Compound; Symmetry; Method; Volume per atom [Å^3/atom]; expt.
intermetallic TaWMo; Fmm2; PBEsol; 16.1; -
intermetallic LaCeNi2Bi2; P-4m2; PBEsol; 23.6; -
Au2MgGeS3Se; Cm; r2SCAN; 23.1; -
Ba4CaZn; P4/mmm; r2SCAN; 50.9; -
intermetallic Li2PtAl; F-43m; PBEsol; 13.5; volume 13.47 Å³/atom (diffraction)
Hf3Pd2NiGaAl2; Amm2; PBEsol; 16.4; -
InSbS3; Cm; r²SCAN+D3(BJ)-ATM; 23.6; -
scandium selenide Sc3Se; I-4; MACE-MPA-0 (machine-learned potential); 21.2; -
intermetallic MoAu4; I4/m; PET-OMat-S (machine-learned potential); 17.4; -
intermetallic Mo4Pd3Pt5; C2; EAM (force field); 15.4; -
intermetallic WMo4Ni; P-1; PBEsol; 14.7; -
sodium lithium arsenide Na5LiAs2; C2/m; PBEsol; 23.6; -
LiAg3Cl4; I-42m; HSE06; 25.7; -
silver ferrite; C2/c; PBEsol; 10.8; AgFeO2 (R-3m): volume 12.39 Å³/atom (diffraction)
iron palladium selenide FePd2Se2; Ibam; PET-OMat-S (machine-learned potential); 16.1; -
hafnium disulphide; Fd-3m; WC; 22.3; -